Computed values

PBE+U+D3(BJ)-ATM predicts that tetragonal Sn₃ZnO₄ (I4mm) has a m_e* of 0.35 m0.
GW (G₀W₀@PBEsol) gives trigonal GaYN₂ (P3m1) (in the InGaN₂ lattice) a theoretical bandgap of 1.88 eV.
HSE03 predicts that trigonal CaGeMoO₆ (P312) (in the SrGeMoO₆ lattice) has a theoretical bandgap of 2.92 eV.
DFT (PBE) gives Ti2Zn3Sb4 (P-43m) (at 1 GPa) a near-Fermi-level density of states (DOS, window half-width ≈ 0.2 eV) of 0.496 states/eV per atom, an electron spin polarization in an energy window around E_F of 78.54 % and a largest single-site spin moment (m_max) of 1.095 μ_B.
PET-OMAD-S (machine-learned potential) gives monoclinic PbSi₂N₄ (P2₁/m) a Voigt–Reuss–Hill shear modulus of 56.94 GPa, a polycrystalline Young's modulus (Hill) of 153.6 GPa, a ν_H of 0.349, an isotropic aggregate V_P of 6.484 km s⁻¹, a S-wave velocity of the polycrystalline material of 3.122 km s⁻¹ and a Debye temperature from elastic wave velocities of 444.7 K.
PET-OMAD-S+D3(BJ) (machine-learned potential) predicts that Zr3HfO8 (P4/mmm) (at 1.5 GPa) has a mean atomic volume of 10.5 A^3/atom.
mBJ predicts that InGaZnO4 (Imma) has a theoretical bandgap of 3.72 eV. When InGaZnO4 (R-3m) is measured, the band gap is 3.27 eV (powder, optical gap).
DFT (PBEsol) predicts that orthorhombic Re₃B (Cmcm) (under 3 GPa) has a near-Fermi-level density of states (DOS, window half-width ≈ 0.2 eV) of 0.551 states/eV per atom.
MACE-MPA-0 (machine-learned potential) gives hcp Mg (P6₃/mmc) a min. optical phonon freq. at Γ (imag. as negative) of 119.8 cm⁻¹.
DFT (r2SCAN) gives tetragonal Mn₂HfSr₃O₉ (P4mm) a near-Fermi-level density of states (DOS, window half-width ≈ 0.4 eV) of 0.282 states/eV per atom and a largest single-site spin moment (m_max) of 2.781 μ_B.
DFT (PBE) gives monoclinic VTiHfN₃ (C2) a mean atomic volume of 10.2 A^3/atom.
PET-OMAD-S (machine-learned potential) gives rhombohedral ZnNiLa₂Se₆ (R3̄) a min. optical phonon freq. at Γ (imag. as negative) of 52.37 cm⁻¹.
DFT (PBEsol) gives tetragonal FeRuV₂ (P4/mmm) (-0.8% isotropic strain within the (100) plane) a near-Fermi-level density of states (DOS, window half-width ≈ 0.2 eV) of 1.240 states/eV per atom, an electron spin polarization in an energy window around E_F of 43.76 %, a largest single-site spin moment (m_max) of 1.239 μ_B, a strain energy per atom of 1.779 meV atom⁻¹ and a mean biaxial stress (tension positive) of -2.651 GPa.
DFT (PBE) gives Pt2In3 (P-3m1) a mean atomic volume of 20.8 A^3/atom.
PBE+U predicts that tetragonal SrEuSe₂ (P4/mmm) has a largest single-site spin moment (m_max) of 6.740 μ_B.
RPBE+D3 predicts that zinc-blende ZnSe (F-43m) (-1% biaxial strain in the (001) plane) has a mean atomic volume of 22.6 A^3/atom. In experiments on unstrained ZnSe (F-43m), the volume is 22.55 Å³/atom (diffraction).